Ti-Mo-Cu compound Ti5MoCu2 (I4/mmm, #139), (100)-oriented surface, 4.4 Å film by GGA-PBEsol → calculated band gap 0.00 eV
Bi3SbGa2Te9 (Cm) by HSE06 hybrid DFT → calculated band gap 0.56 eV
Cu2Al5 (I4/mmm) by HSEsol → calculated band gap 0.00 eV
Ti-Pd compound TiPd4 (I4/m, #87), (110)-oriented surface, 13.1 Å film by r2SCAN+SOC → calculated band gap 0.00 eV
Mg6Te5Se (C2/m, #12) by HSE12 → calculated band gap 1.42 eV
SiP (Pnnm) by SCAN → calculated band gap 0.96 eV [measured: SiP (Cmc21): band gap = 1.71 eV]
magnesium beryllium cadmium telluride MgBeCd2Te4 (Cm, #8), (010)-oriented surface, 4.4 Å film by HSE06 hybrid DFT → calculated band gap 3.21 eV
Zr-Ga compound Zr3Ga7 (C2/m, #12), (100)-oriented surface, 15.0 Å film by r2SCAN meta-GGA → calculated band gap 0.00 eV
Na5Cl4Br (C2/m, #12) by v2-sregTM → calculated band gap 4.73 eV
Y-Sc-Ir-Zn compound YScIrZn (F-43m, #216), (110)-oriented surface, 4.7 Å film by vdW-DF3-opt1 → calculated band gap 0.00 eV
Mg2ZrO4 (C2/m), (010) surface, 5.0 Å film by HSE06 hybrid DFT → calculated band gap 2.19 eV
LiTl2GaF6 (P-3m1) by HSEsol → calculated band gap 6.10 eV
Tm-Hg compound TmHg (Pm-3m, #221) by HSE06 hybrid DFT → calculated band gap 0.00 eV
Pt-Sn compound Pt2Sn (I4/mmm, #139) by r2SCAN+SOC → calculated band gap 0.00 eV
AlBAs2 (P-4m2), (100) surface, 12.8 Å film by HSE06 hybrid DFT → calculated band gap 0.58 eV
BaRh3Ge2 (P6/mmm) by HSEsol → calculated band gap 0.00 eV